First-principles data

Calculations on Cr3V2Si3 in Ibam with DFT-PBE yield a lattice parameter a of 9.148 Å, a cell length b of 9.220 Å and a unit cell dimension c of 4.655 Å.
With DFT-PBE, we obtain for LiBiTiSnO6 in R3 (ε_[11-20] = +2.25%, uniaxial) an effective mass of electrons of 1.78 m_0.
Calculations on ordered AgGa0.5Al0.5S2 in Aem2 with DFT (LDA) (remark: doubtful: it includes the strain energy of another functional's geometry) yield a ΔH_f of -0.68 eV per atom.
With SevenNet-0 (machine-learned potential), we obtain for ScAl4BN6 in P3m1 a volume of 10.4 Å3/atom.
With DFT-HSE06, we obtain for In2AlAs3 in P3m1 a computed energy gap of 1.12 eV.
Calculations on KCo2Zn9 in P6/mmm with MACE-MPA-0 (machine-learned potential) yield a volume of 18.1 Å3/atom.
Calculations on YNiSi3 in Cmmm with DFT-PBE (remark: doubtful) yield a near-Fermi-level density of states (DOS, window half-width ≈ 0.2 eV) of 0.272 states/eV per atom.
With PW91, we obtain for PdNi2 in C2/c (under biaxial strain of -1.6% in the (010) plane) a net magnetic moment μ of 0.54 μB/atom.
With DFT-r2SCAN, we obtain for HfGeSi2O8 in Cmm2 an effective mass of electrons of 0.46 m_0.
With LDA (VWN), we obtain for GeBi4Te7 in P-3m1 a computed energy gap of 0.36 eV. Experimentally, it has a band gap of 0.21 eV (powder, temperature dependence of resistivity in the intrinsic region).
With DFT-PBE, we obtain for Mn3Ir2Al3 in P-6m2 (ε_[0001] = +1%, uniaxial) a volume of 15.4 Å3/atom.
With DFT-PBE, we obtain for HP3-SiS2 (cell parameters taken from GeS2) (remark: without LO-TO splitting) a highest-frequency Γ mode without LO–TO splitting of 503 1/cm. Experimentally, unstrained SiS2 (bulk chain structure of edge-sharing tetrahedra, Ibam) has a highest zone-centre phonon of 630 cm⁻¹ (Raman).
With DFT-PBE, we obtain for cubic CuCr2O4 (+1.5% (111) biaxial strain, out-of-plane dimension fixed) (remark: doubtful) a near-Fermi-level density of states (DOS, window half-width ≈ 0.4 eV) of 0.518 states/eV per atom and a DOS spin polarization near E_F of 98.56 %.
Calculations on Nb3Co2Si in Fd-3m with DFT-PBE yield a lattice parameter a of 11.19 Å. Experimentally, Nb3Co2Si (Fd-3m) has a = 11.196 Å (eta (unfilled Ti2Ni type)).
With DFT (LDA), we obtain for ScGe2GaTe5 in P3m1 a ΔH_f of -0.41 eV per atom.
With DFT-PBE, we obtain for Al2SnWO8 in Cm (under +2.25% shear between [100] and [010]) an E_strained − E_unstrained of 1.084 meV atom⁻¹ and a shear stress τ of 1.274 GPa.
Calculations on CaSO4 in F-43m with DFT-PBE yield a volume of 25.9 Å3/atom. When CaSO4 (Cmcm) is measured, the volume is 12.73 Å³/atom (diffraction).
With rSCAN, we obtain for CoAuCu in P3m1 (under 10 GPa) a computed energy gap of 0.00 eV.
With DFT-PBEsol, we obtain for AuCuIn2O4 in C2/m a computed energy gap of 0.17 eV.
With r²SCAN+rVV10, we obtain for SrCaZr2O6 in P4mm (remark: doubtful: it includes the strain energy of another functional's geometry) a ΔH_f of -3.59 eV per atom.
With SevenNet-0 (machine-learned potential), we obtain for ReSTe in F-43m (under biaxial strain of +0.75% in the (001) plane) an E_strained − E_unstrained of 0.388 meV atom⁻¹ and a mean biaxial stress (tension positive) of 0.364 GPa.
Calculations on NbAl5 in P6_322 (ε_[0001] = +1.6%, uniaxial) with DFT-PBEsol (remark: doubtful: the average over energy may be far from the value at the Fermi level itself, and can even change the other way) yield a near-Fermi-level density of states (DOS, window half-width ≈ 0.4 eV) of 0.508 states/eV per atom.
Calculations on GaAlSb2 in R3m (-2% biaxial strain in the (0001) plane) with DFT (LDA) yield a lattice parameter a of 4.208 Å, a unit cell dimension c of 21.27 Å, a density of 5.197 g/cm3, a nearest-neighbor distance averaged over all atoms of 2.598 Å, a distance from aluminum to the closest atom in its first coordination shell of 2.601 Å and a maximum first-shell bond length around aluminum of 2.638 Å.
Calculations on CrGaO3 in R32 (+1.5% biaxial strain in the (0001) plane) with DFT-PBEsol yield a lattice parameter a of 5.072 Å, a unit cell dimension c of 13.14 Å, a density of 5.779 g/cm3, a nearest-neighbor distance averaged over all atoms of 1.960 Å, a distance from oxygen to the closest atom in its first coordination shell of 1.951 Å and a maximum first-shell bond length around oxygen of 2.073 Å.